Simulation summary

At the DD-r2SCANH level, Ti substituting for Zr in ZrRuI6 (P31m) (1 in 6) shows a calculated widest gap near the Fermi level of 2.337 eV and a calculated gap between filled and empty levels of 2.337 eV. At the HSE06 level, a selenium substitutional on oxygen in SrB2MnO6 (R-3) (1 of 24 replaced) shows a calculated widest gap near the Fermi level of 2.293 eV, a calculated gap between filled and empty levels of 2.293 eV, a net spin moment of the cell of 12 μB and a largest spin moment on one atom of 2.897 μB. At the HSE06 level, neutral interstitial oxygen in Cs3AuO (caesium auride oxide) (P6_3/mmc) (30-atom supercell) shows a calculated widest gap near the Fermi level of 2.376 eV and a calculated gap between filled and empty levels of 2.376 eV. According to HSE06, neutral interstitial gallium in defect stannite zinc selenogallate (35-atom supercell) has a calculated widest gap near the Fermi level of 1.227 eV and a calculated gap between filled and empty levels of 0.000 eV. In the lab, undoped ZnGa2Se4 (defective stannite, I-42m) shows a band gap of 2.32 eV (single crystal, 298 K, optical absorption).